Calculated properties

1. SrSn2Te3 (P-3m1): r²SCAN E_f -0.81 eV atom⁻¹
2. ordered Hf1.5Ti0.5Ge (#42): PET-OMat-S (machine-learned potential) GH 88.06 GPa, polycrystalline Young's modulus (Hill) 215.7 GPa, highest zone-center phonon frequency of the computed cell 264.9 cm⁻¹, energy of mixing ΔE_mix (reference states: Hf2Ge and Ti2Ge, both in space group I4/mcm) 20.83 meV atom⁻¹, polycrystalline Poisson's ratio ν (Hill average) 0.225, aggregate compressional wave velocity VP 4.802 km s⁻¹
3. YCuTe2 (P3m1): M11 theoretical lowest direct bandgap 6.734 eV
4. AlNi2Y (#194): HSEsol cell volume per atom 16.0 A^3/atom
5. NiPdZn2 (#123): HSE06 bulk modulus B0 148 GPa
6. LaMnO6Sb (#149), ε_biax = -1% in the (10-10) plane: MACE-MPA-0 (machine-learned potential) lowest zone-centre optic mode frequency (negative when imaginary) 110.2 cm⁻¹
7. Ti2NbIn (P4/mmm): PET-OMat-S (machine-learned potential) bulk modulus B0 103 GPa
8. CScSeY (#187): GGA-PBEsol (remark: doubtful) phonon-limited basal-plane resistivity at 300 K 78.17 uOhm cm, phonon-limited electrical resistivity ρc at 300 K 179.6 uOhm cm, EPC constant λ 0.197, 300 K electron mean free path 9.879 nm
9. L12 Ir3Ti: MS2 cell volume per atom 14.1 A^3/atom [observed: volume 14.21 Å³/atom (diffraction)]
10. AlNi2Si2 (#164): HSE06 theoretical band gap 0.00 eV
11. anatase hafnium(IV) oxide, under an applied pressure of 12 GPa: PET-OMAD-S (machine-learned potential) cell volume per atom 13.0 A^3/atom [observed: HfO2 (P21/c) at ambient pressure: volume 11.53 Å³/atom (diffraction)]
12. strontium metatantalate (SrTa2O6) (#123): GGA-PBEsol ne − no -0.015
13. Pb2SrTe3 (#164): LDA conduction-band effective mass 0.16 m₀
14. LiZnP (F-43m), at 6 GPa: PET-MAD-S 1.6 (machine-learned potential) cell volume per atom 14.4 A^3/atom [observed: LiZnP (F-43m) at ambient pressure: volume 16.08 Å³/atom (diffraction)]
15. MgNb2Rh3 (#123): HSE06 theoretical band gap 0.00 eV
16. CuMoTi (#129), ε_biax = +1.5% in the (100) plane: GGA-PBEsol EPC constant λ 0.258, 300 K electron mean free path 9.891 nm